formula; symmetry; system; method; remark; result; expt.
RuTi3; Immm, no. 71; -; RPA@r²SCAN; -; enthalpy of formation -0.37 eV/atom; -
In5AgLa; P4/mmm, no. 123; -; TM; -; calculated VBM–CBM gap 0.00 eV; -
TeS2; P-3m1, no. 164; -; rev-vdW-DF2; doubtful: two programs disagree under rev-vdW-DF2; E − E(C2) 14.33 meV per atom; -
ordered PtS0.6SeTe0.4; P3m1, no. 156; -; HSE06+D3(BJ); doubtful: it relaxed to a cell whose proportions differ from the given one's by over 8%; "electronic density of states near the Fermi level (within about 0.4 eV) 0.187 states/eV per atom; polycrystalline shear modulus in the Voigt-Reuss-Hill approximation 47.11 GPa; VRH-averaged elastic modulus E 115.0 GPa; elastic stiffness constant C11 223.0 GPa; elastic stiffness constant C12 66.10 GPa; elastic stiffness constant C13 49.51 GPa"; -
ordered SnPtS2Te0.5Se1.5; Cm, no. 8; -; rVV10; doubtful: the gap is so narrow that the bands may be inverted; directionally averaged hole effective mass (harmonic mean) 0.213 m_e; -
AgTiCl6; P-1, no. 2; -; HSE06; doubtful: it relaxed to a cell whose proportions differ from the given one's by over 8%; CBM effective mass 1.79 m_e; -
InAgMg2Se4; I-42m, no. 121; at 3 GPa; TASK; -; calculated VBM–CBM gap 2.70 eV; -
GaSiTe; C2/m, no. 12; -; SCAN+rVV10; -; V/N 26.4 Å³ per atom; -
Ga2Al3N5; Imm2; -; LDA; doubtful; directionally averaged hole effective mass (harmonic mean) 0.810 m_e; -
BaSbAsO6; P312; -; PET-OMAD-S+D3(BJ) (machine-learned potential); without LO-TO splitting; maximum zone-center phonon frequency (no LO-TO splitting) 677 1/cm; -
HfMnF6; P-1, no. 2; -; r2SCAN; doubtful; directionally averaged hole effective mass (harmonic mean) 1.907 m_e; -
beta-TaNO; P21/c; -1% biaxial strain in the (001) plane; r2SCAN; -; V/N 10.5 Å³ per atom; unstrained TaNO (P21/c): volume = 10.66 Å³/atom (diffraction)
WB2; R-3m, no. 166; -; BEEF-vdW; -; enthalpy of formation -0.33 eV/atom; -
CuBaF4; P4/mbm, no. 127; -; PBE0; -; calculated VBM–CBM gap 6.05 eV; -
Pb6STe5; C2/m, no. 12; -; MACE-MPA-0 (machine-learned potential); -; enthalpy of formation -0.44 eV/atom; -
LiIrSe2; R-3m; on the lattice of LiIrS2; r2SCAN; doubtful; "mean clamped-ion dielectric constant 12.53; polarization-averaged long-wavelength refractive index 3.539"; -
SnPt5; P-62m, no. 189; -; PET-OMat-S (machine-learned potential); without LO-TO splitting; maximum zone-center phonon frequency (no LO-TO splitting) 172 1/cm; -
Ga5AlN2P4; P3m1; +1.6% biaxial strain in the (11-20) plane, other dimensions held; r2SCAN; without LO-TO splitting; maximum zone-center phonon frequency (no LO-TO splitting) 618 1/cm; -
Pt2CsFr3H4; Amm2, no. 38; -; PBEsol; -; "ω_max(Γ) of the simulation cell 1976 1/cm; Fr2PtH2–Cs2PtH2 mixing energy (I4/mmm endmembers as reference) 0.451 meV per atom"; -
V2O; P-3m1, no. 164; -; HISS; -; "electronic density of states near the Fermi level (within about 0.2 eV) 0.366 states/eV per atom; ⟨vF⟩ 3.936 10⁵ m/s"; -
InTl3Ba4Sb4; Cm, no. 8; -; HSE06; -; calculated VBM–CBM gap 1.01 eV; -
ZnBeMgSe3; P3m1, no. 156; shear strain of +2.4% between the [1-100] and [0001] directions; HSE06; -; calculated min. direct gap 3.204 eV; -
cubic HfCaF6; -; -; PBEsol; -; low-frequency dielectric constant 5.3; -
β-AlCo; -; -; HSEsol; without LO-TO splitting; maximum zone-center phonon frequency (no LO-TO splitting) 350 1/cm; -